DFT results

When C40 CrSi2 is calculated with r2SCAN (remark: without LO-TO splitting), the highest phonon wavenumber at q = 0 (without LO–TO splitting) is 492 cm-1. In the lab, it shows a highest zone-centre phonon of 456 cm⁻¹ (the highest Raman-active mode, at 295 K, by Raman spectroscopy, on a single crystal).